Nb2AsP (Cc), +1.6% biaxial strain in the (001) plane, other dimensions held | optB88-vdW | computed band gap: 0.00 eV
PbGeBi2 (R3m) | LDA | density of states within about 0.2 eV of the Fermi level: 0.572 states/eV per atom | mean Fermi velocity: 8.729 10⁵ m/s
InGaAlP3 (P3m1) | WC | mean electron mass: 0.10 m_e
GeSi2 (Imma) | PBEsol | volume: 21.0 Å³/atom
Ba2SnTiO6 (P4/mmm), +0.5% biaxial strain in the (110) plane | PBE (remark: doubtful) | hole mass (harmonic mean over directions): 1.093 m_e
Li3N (P6/mmm), +3% (10-10) biaxial strain | PBE | computed band gap: 0.91 eV; vs measured: unstrained Li3N (P6/mmm): band gap = 2.2 eV (300 K)
MnSTe (P-6m2) | vdW-DF-C09 | density of states within about 0.2 eV of the Fermi level: 0.656 states/eV per atom | spin polarisation near the Fermi level: 58.66 % | largest spin moment on one atom: 1.662 μB
TaLi2SbO6 (R3), at 3 GPa | PBE | static permittivity: 23.7
Au2Mg (Fd-3m) | PBE | density of states within about 0.2 eV of the Fermi level: 0.410 states/eV per atom
Pt3Ti2Se10 (P-3m1), under biaxial strain of +2.4% in the (0001) plane, other dimensions fixed | GFN1-xTB (tight binding) | density of states within about 0.4 eV of the Fermi level: 0.831 states/eV per atom | energy relative to the unstrained cell: 8.542 meV/atom | mean in-plane stress, positive in tension: 3.053 GPa
CuS (P63mc) | PBE | volume: 17.8 Å³/atom; vs measured: CuS (P63/mmc): volume = 17.01 Å³/atom (diffraction)
Ni2PtIrSi4 (Pm), -2% (100) biaxial strain | MACE-MPA-0 (machine-learned potential) | energy relative to the unstrained cell: 9.282 meV/atom | mean in-plane stress, positive in tension: -5.567 GPa